DFT results

When SrAu (P21/m) is calculated with r²SCAN, the volume is 29 Å^3/atom. Experimentally, it has a volume of 29.10 Å³/atom (diffraction). When RhIrGe2 (P21/m) is calculated with r²SCAN, the Ir–Ge nearest-neighbor distance is 2.48 Å and the Rh–Ge nearest-neighbor distance is 2.48 Å. When the 119Sn Mössbauer effect in Ba3U2SnS9 (P-3m1, no. 164) is calculated with r²SCAN+rVV10, the Sn Mössbauer isomer shift with respect to CaSnO3 or SnO2 is 2.48 mm/s, the quadrupole splitting ΔEQ of Sn is 0.13 mm/s, the Vzz(Sn) is -1.51 ×10²¹ V/m² and the Sn-site field-gradient asymmetry parameter is 0.00. When CoPt2 (Pnma, no. 62) is calculated with r²SCAN, the enthalpy of formation is -0.1 eV atom⁻¹.